{"compound": "monoclinic Zr2PtNiSi4", "space_group": "Pm", "method": "LDA", "E_f [eV atom⁻¹]": -0.7}
{"compound": "lonsdaleite (C)", "space_group": "P63/mmc", "system": "at p = 2 GPa", "method": "GFN1-xTB (tight binding)", "hole conductivity effective mass (directional harmonic mean) [m₀]": 0.548, "measured": "C (diamond, Fd-3m) at ambient pressure: hole mass 0.75 m_e (298 K)"}
{"compound": "monoclinic ordered W0.5Mo0.5S1.25Se0.75", "space_group": "Cm", "method": "PBE+D3(BJ)", "distance from molybdenum to the closest atom in its first coordination shell [angstrom]": 2.406, "maximum distance from Mo to its first-shell neighbors [angstrom]": 2.531}
{"compound": "orthorhombic HfTi5Si6", "space_group": "Pmmm", "method": "PET-MAD-S 1.6 (machine-learned potential)", "lowest Γ-point phonon frequency excluding acoustic modes (imaginary reported as negative) [cm-1]": -38.90}
{"compound": "monoclinic ordered Ga0.75Al0.25As0.75Sb0.25", "space_group": "Cm", "system": "-1.6% strain applied along the [001] axis", "method": "GFN1-xTB (tight binding)", "strain energy [meV per atom]": 1.437, "uniaxial normal stress (compression negative) [GPa]": -1.152}
{"compound": "InS", "system": "sheet", "method": "GGA-PBE", "remark": "without LO-TO splitting", "highest Γ-point phonon frequency [cm-1]": 280}
{"compound": "CoAuNi2Si4", "space_group": "Pm", "method": "GGA-PBEsol", "unit-cell parameter a [angstrom]": 5.237, "cell length b [angstrom]": 3.438, "unit cell dimension c [angstrom]": 5.689, "D_calc [g/cc]": 7.873, "mean nearest-neighbour distance [angstrom]": 2.292, "conventional-cell β [degrees]": 90.66}
{"compound": "orthorhombic ordered Ga0.5Al0.5As", "space_group": "Pmc21", "method": "RPBE", "remark": "doubtful: it includes the strain energy of another functional's geometry", "energy per atom referenced to the Cm atomic arrangement [meV per atom]": 0.502}
{"compound": "tetragonal Ca2ZnN2", "space_group": "I4/mmm", "method": "r²SCAN+rVV10", "calculated direct band gap [eV]": 1.300, "measured": "smallest direct gap 1.9 eV (crystalline Ca2ZnN2, powder)"}
{"compound": "tetragonal GeInSbSe4", "space_group": "I-4m2", "method": "PET-OMAD-S (machine-learned potential)", "V/N [Å³/atom]": 25}
{"compound": "SiSn", "space_group": "Imm2", "method": "HSEsol", "calculated energy gap [eV]": 0.3}
{"compound": "tetragonal TiFePd3Ni3", "space_group": "P-4m2", "method": "GGA-PBEsol", "DOS near E_F (about ±0.2 eV) [states/eV per atom]": 0.505, "degree of spin polarisation around E_F [%]": -50.25, "highest spin moment of any atom [μB]": 3.138}
{"compound": "trigonal LaYO3", "space_group": "P3m1", "method": "GGA-PBE", "E_f [eV atom⁻¹]": -3.6}
{"compound": "triclinic ordered GaP0.25As0.5Sb0.25", "space_group": "P1", "system": "60% unlike-species pairs, P1 ordering", "method": "PET-OMat-S (machine-learned potential)", "V/N [Å³/atom]": 25}
{"compound": "tetragonal Mg7MnAs4", "space_group": "P-42m", "system": "at p = 3 GPa", "method": "GGA-PBE", "calculated energy gap [eV]": 0.0}
{"compound": "ScTe2Sb3Se", "space_group": "R3m", "system": "-3% biaxial strain in the (10-10) plane", "method": "GGA-PBE", "remark": "doubtful", "DOS near E_F (about ±0.2 eV) [states/eV per atom]": 0.224}